{"compound": "stannic sulfide(001)", "space_group": "Fd-3m, cubic", "system": "13.2 Å film", "method": "PBE0@PBE", "calculated band-gap energy [eV]": 2.41, "measured": "bulk SnS2 (hexagonal, P-3m1): band gap 2.3 eV"}
{"compound": "tetragonal barium tungsten oxide", "method": "PBE", "calculated band-gap energy [eV]": 4.64}
{"compound": "bcc Fe", "space_group": "Im-3m", "system": "(110) surface, 4.0 Å film", "method": "optB88-vdW", "calculated band-gap energy [eV]": 0.00, "measured": "bulk Fe (Im-3m): band gap 0 eV (a metal, no gap)"}
{"compound": "C", "space_group": "Fd-3m", "system": "(111) surface, 12.3 Å film, hydrogen-capped", "method": "PW91", "calculated band-gap energy [eV]": 2.78, "measured": "bulk C (diamond, Fd-3m): band gap 5.5 eV"}
{"compound": "MgZnSSe", "space_group": "P3m1, trigonal", "method": "HSE06", "calculated band-gap energy [eV]": 2.76}
{"compound": "ScGaN2", "space_group": "P3m1, trigonal", "method": "AM05", "calculated band-gap energy [eV]": 2.09}
{"compound": "VPt3Se8", "space_group": "P-3m1", "method": "PW91", "calculated band-gap energy [eV]": 0.00}
{"compound": "MoSeTe", "space_group": "P63mc", "method": "MS2", "calculated band-gap energy [eV]": 0.74}